First-principles data

Compound, Symmetry, Method, Result, expt.
PdSeO3, C2/m, GW (G0W0@r²SCAN), theoretical minimum direct band gap 2.18 eV; Z(VBM) 0.72; quasiparticle residue at the bottom of the conduction band 0.74; theoretical band-gap energy (incl. SOC) 2.16 eV; theoretical minimum direct band gap with spin-orbit coupling 2.16 eV, "PdSeO3 (P21/m): optical gap = 2.71 eV (nanostructure, 2 layers, UV-vis absorption)"
BaRhTaO6, "P312, no. 149", HSE, theoretical minimum direct band gap 1.40 eV, -
NpH4I5, "P1, no. 1", HSE, theoretical minimum direct band gap 1.75 eV, -
C10H16O4S2, "P-1, no. 2", HSE, theoretical minimum direct band gap 4.88 eV; theoretical band-gap energy (incl. SOC) 4.76 eV, -